Computed values

Cu5Au4Zn3 in P321 was studied in GGA-PBE, where its mass per unit volume equals 12.24 g/cc, its average nearest-neighbor distance equals 2.676 angstrom, its unit-cell parameter a equals 4.849 angstrom, its lattice parameter c equals 8.670 angstrom, its Cu–neighbour distance averaged over the 12 closest atoms equals 2.741 angstrom and its Au–neighbour distance averaged over the 12 closest atoms equals 2.755 angstrom.
Within BLYP, a (11-20)-oriented surface of hexagonal FeLiN in P6₃mc, No. 186 (d_slab = 5.9 Å) (remark: doubtful: it includes the strain energy of another functional's geometry) is found to have a surface formation energy of 1.44 J m⁻².
A (11-20)-oriented surface of trigonal Hg₃STe₂ in P3m1, No. 156 (d_slab = 8.9 Å) was studied in HSE06+D3(BJ) (remark: doubtful: the cells may differ in a second way, such as a distortion that only some of them made, so their differences needn't come from the stated change), where its calculated band-gap energy equals 1.36 eV.
Within r²SCAN, tetragonal Pd₂SrP₂ in I4/mmm, No. 139 is found to have a unit-cell parameter a of 4.249 angstrom, a lattice parameter c of 9.778 angstrom, a mass per unit volume of 6.818 g/cc, an average nearest-neighbor distance of 2.532 angstrom and a smallest interatomic separation of 2.220 angstrom. As measured, Pd2SrP2 (I4/mmm) has a = 4.241, c = 9.719 Å.
Within GGA-PBEsol, Ag2Cu15PbN6 in C2/m is found to have a calculated electronic gap between occupied and empty levels of 0.000 eV.
A neutral Al-site vacancy (site 3 of 3) in orthorhombic Al₂Ti in Cmmm, No. 65 (36-atom simulation cell, Ti-rich chemical potentials) was studied in LAK (remark: doubtful: it includes the strain energy of another functional's geometry), where its ΔE_f equals 1.98 eV.
CsCl-type AlPd was studied in LDA (VWN), where its calculated band-gap energy equals 0.00 eV.
A (010)-oriented surface of orthorhombic NiMnP in Pnma, No. 62 (d_slab = 6.9 Å) was studied in GGA-PBE, where its electron work function equals 4.37 eV.
Within PBE+D4, a (100)-oriented surface of γ′-AlCu₃ (d_slab = 8.5 Å) is found to have a DOS within ~0.2 eV of E_F of 0.399 states/eV per atom.
Within DFT-LDA, a sheet of cadmium(II) chloride is found to have a conduction band minimum below the vacuum level of 4.06 eV.
Within DFT-LDA, a (010)-oriented surface of monoclinic manganese pyrovanadate in C2/m, No. 12 (d_slab = 8.5 Å) is found to have an average nearest-neighbor distance of 1.757 angstrom, a z_max − z_min of the slab's atomic positions of 7.274 angstrom and a smallest interatomic separation of 1.689 angstrom.
Neutral Li in an interstitial position in monoclinic Pb₇S₂Te₅ in C2/m, No. 12 (42-atom cell, μ_i = μ_i(pure element)) was studied in GGA-PBEsol (remark: doubtful), where its ΔE_f equals -0.21 eV.